At the HSE06 level, Pb2SeS [P4/mmm, #123] (applied [001]–[110] shear of +4.5%) shows a computed minimum direct band gap of 0.546 eV, an E_strained − E_unstrained of 3.540 meV/atom and a shear stress component of 0.900 GPa. Experimentally, unstrained PbS0.5Se0.5 (alloy, Fm-3m) has a band gap of 0.33 eV (300 K).
At the r2SCAN level, Na2CsAsO4 [I-42m, #121] shows an enthalpy of formation of -1.9 eV/atom.
At the HSE06 level, AgWBa2O6 [C2/m, #12] shows a computed band gap E_g of 0.0 eV.
At the PBEsol level, Li3SbS4 [I4/mmm] (at 1.5 GPa) shows an average DOS within approximately ±0.2 eV of the Fermi level of 0.528 states/eV per atom.